Simulation summary

crystal; symmetry; case; functional; remark; room-temperature resistivity [uOhm cm]; expt.
SrPtAs; I41md; -; PBEsol; doubtful; 44.0; -
CaNi2B2; C2/c; -; PBEsol; -; 27.6; -
Al2AgNiRu; I4mm; +0.75% (001) biaxial strain; r2SCAN; -; 10.7; -
Al5CoY; P4/mmm; keeping the ScCoAl5 lattice; r2SCAN; -; 8.5; -
dipalladium silicide; P-62m; -; PBEsol; -; 20.1; resistivity 30 μΩ cm (single crystal, high-purity bulk)
PdWTi2; P4/mmm; -; r2SCAN; -; 17.9; -
Al4CuCo; R-3m; keeping the PtCuAl4 lattice; PBEsol; -; 10.9; -
Pt2IrW3; P4/mmm; -; r2SCAN; doubtful; 26.9; -
TiTaAlC; P-6m2; -; PBEsol; -; 20.1; -
Ti4CN3; P2/m; -; r2SCAN; -; 31.6; -
YZrAs; P4/nmm; -; r2SCAN; -; 44.3; -
AlVTi2C2; P3m1; -; r2SCAN; -; 41.5; -
VTaB4; P6/mmm; 1:1 superlattice; r2SCAN; doubtful: two programs disagree under PBEsol; 11.0; -
IrMoWTi; F-43m; -; PBEsol; -; 45.5; -
Ag2PtHf; I4/mmm; -; PBEsol; -; 30.5; -
SnGaPdLa; R3m; keeping the LaPdGaAl lattice; r2SCAN; -; 28.0; -
Mo; Im-3m; +1% uniaxial strain along [110]; r2SCAN; -; 5.5; unstrained Mo (bcc, Im-3m): resistivity 5.2 μΩ cm (273 K)
yttrium nickel borocarbide; I4/mmm; +1.2% (100) biaxial strain; r2SCAN; -; 40.2; unstrained YNi2B2C (I4/mmm): resistivity 36 μΩ cm (single crystal, 300 K)
W5Nb3; Cmmm; -; r2SCAN; -; 4.1; -
Ta3Mo; Fm-3m; -; r2SCAN; -; 10.9; -
NbAu; Pmma; on the lattice of NbPt; PBEsol; -; 13.5; -
Ti3ZnC2; P63/mmc; -; r2SCAN; -; 24.0; -
ZnIr2Sr; R-3m; -; PBEsol; -; 64.1; -
Ta3NbSi2; Fmm2; -; PBEsol; -; 38.9; -